First-principles data

β-brass (CuZn) [Pm-3m], at p = 7.5 GPa; DFT (PBE); density of states within about 0.2 eV of the Fermi energy: 0.244 states/eV per atom; ⟨v_F⟩: 13.53 10⁵ m/s; unscreened plasma energy averaged over polarisation directions: 9.753 eV; directionally averaged resistivity–mean free path product: 7.046 10⁻¹⁶ Ω m²
orthorhombic ordered Mg0.4Cd0.2Zn0.4O [Imm2]; vdW-DF-C09; m_e*: 0.22 m₀
monoclinic Cu2Al2SbPCl2 [C2], under biaxial strain of +0.8% in the (100) plane; DFT (PBE); calculated bandgap energy: 1.26 eV
tetragonal ordered Hf0.5Ti0.5S2 [P-4m2]; MACE-MPA-0 (machine-learned potential); stiffness matrix element C11: 119.1 GPa; stiffness matrix element C12: 118.5 GPa; stiffness matrix element C13: 56.91 GPa; stiffness matrix element C33: 112.2 GPa; stiffness matrix element C44: -181.1 GPa
cubic ordered GaP0.875As0.125 [F-43m]; DFT (PBE); average volume per atom: 21.2 Å3/atom
TiSiC2 [P63mc]; DFT (PBE) (remark: doubtful); harmonic average of the effective mass of holes over crystal directions: 1.617 m₀
monoclinic ordered Si0.5Ge0.375Sn0.125 [Pm], under biaxial strain of +1% in the (001) plane; RPBE; calculated bandgap energy: 0.21 eV
cubic Sr2MnMoO6 [Fm-3m], at p = 4.5 GPa; DFT (PBE) (remark: doubtful); density of states within about 0.2 eV of the Fermi energy: 0.288 states/eV per atom; spin polarization near the Fermi level: -59.90 %; maximum site-projected spin moment: 1.906 μB; vs lab value: Sr2MnMoO6 (P21/c) at ambient pressure: ordered moment 4.17 μB (for Mn, 1.8 K, neutron powder diffraction)
hexagonal CoInSn2 [P-6m2]; DFT (r2SCAN); heat of formation: 0.12 eV per atom
SnC2O6 [C222]; DFT-LDA; m_e*: 0.69 m₀
monoclinic Pt3NiV2Si2 [Pm]; DFT (PBE); average distance from the V site to its first coordination shell: 2.689 Å
Mn3Fe3GaBi [P-6m2]; DFT (PBEsol); magnetic moment: 1.45 μB per atom
orthorhombic ordered SrHf0.5Ti0.5O3 [Amm2], under biaxial strain of +1.5% in the (001) plane; DFT (r2SCAN); energy difference ΔE with respect to the unstrained lattice: 5.965 meV/atom; average in-plane normal stress (+ tensile, − compressive): 4.754 GPa
monoclinic SiO2 [Cc], uniaxially strained by -1.5% along [100]; PBE+D3; average volume per atom: 13.8 Å3/atom; vs lab value: unstrained SiO2 (Cc): volume 14.74 Å³/atom (diffraction)
Ta3AlC2 MAX phase, under biaxial strain of -2.4% in the (10-10) plane; DFT (r2SCAN); density of states within about 0.4 eV of the Fermi energy: 0.176 states/eV per atom; energy difference ΔE with respect to the unstrained lattice: 24.79 meV/atom; average in-plane normal stress (+ tensile, − compressive): -12.82 GPa
trigonal ordered CdS0.5Se0.5 [P3m1], uniaxially strained by -1.5% along [0001]; Stillinger-Weber (force field) (remark: without LO-TO splitting); maximum zone-center phonon frequency (no LO-TO splitting): 366 1/cm
Ruddlesden–Popper Li2SrNb2O7 [I4/mmm], uniaxially strained by +1% along [001]; DFT (PBE); harmonic average of the effective mass of holes over crystal directions: 1.742 m₀; energy difference ΔE with respect to the unstrained lattice: 0.174 meV/atom; uniaxial stress σ (positive in tension): 0.767 GPa
orthorhombic Pt2Fe3 [Immm]; DFT (r2SCAN); magnetic moment: 1.99 μB per atom
tetragonal Pb3ZrTi2O9 [P4mm], +1.5% biaxial strain parallel to (001), zero out-of-plane strain; SevenNet-l3i5 (machine-learned potential); energy difference ΔE with respect to the unstrained lattice: 4.909 meV/atom; average in-plane normal stress (+ tensile, − compressive): 3.488 GPa
orthorhombic TbIrSi2 [Immm]; PET-OMat-S (machine-learned potential); bulk modulus K: 139 GPa
monoclinic ordered Al1.75In0.25NP [Cm], under biaxial strain of +3% in the (010) plane; PET-MAD-S 1.6 (machine-learned potential); energy difference ΔE with respect to the unstrained lattice: 21.15 meV/atom; average in-plane normal stress (+ tensile, − compressive): 7.150 GPa
ScAsGa4Al2N8 [I-4m2]; PET-OMAD-S (machine-learned potential); softest optical mode frequency at q = 0 (negative if unstable): 79.43 1/cm
rhombohedral C [R-3m], under biaxial strain of +1% in the (0001) plane; rev-vdW-DF2; softest optical mode frequency at q = 0 (negative if unstable): 11.43 1/cm
1T-HfS2 [P-3m1]; hybrid DFT (HSE06); calculated bandgap energy: 1.65 eV; vs lab value: band gap 2.06 eV (an indirect gap, at 20 K, by optical transmittance and thermoreflectance, on a single crystal)
trigonal ordered ZnS0.25Se0.25Te0.5 [P3m1]; DFT (PBE); m_e*: 0.09 m₀
dhcp Co; DFT (PBE); magnetic moment: 1.64 μB per atom; vs lab value: Co (phase not stated): saturation moment per atom 1.72 μB (saturation, low temperature)
B2 TiOs [Pm-3m]; DFT (PBEsol); length of lattice vector a: 3.061 Å; crystallographic density D_x: 13.79 g/cm3; ⟨d_NN⟩: 2.651 Å; vs lab value: a = 3.077 Å (B2)
ScAlP2 [P3m1], at 1 GPa; hybrid DFT (HSE06); calculated bandgap energy: 2.51 eV
trigonal ordered InSe0.75S0.25 [P3m1]; r2SCAN+D3(BJ) (remark: doubtful); crystallographic density D_x: 5.238 g/cm3
orthorhombic ordered PtGe0.5Si0.5 [Pmc21], uniaxially strained by -1.6% along [100]; DFT (PBEsol); maximum first-shell Pt–neighbour separation r_max: 2.960 Å; average Poisson strain: 0.606 %
monoclinic ordered PdGe0.4Si0.6 [C2/m], at p = 6 GPa; DFT (PBE); calculated bandgap energy: 0.00 eV
Bi2Se3, two-dimensional structure; DFT (PBEsol); softest optical mode frequency at q = 0 (negative if unstable): 41.41 1/cm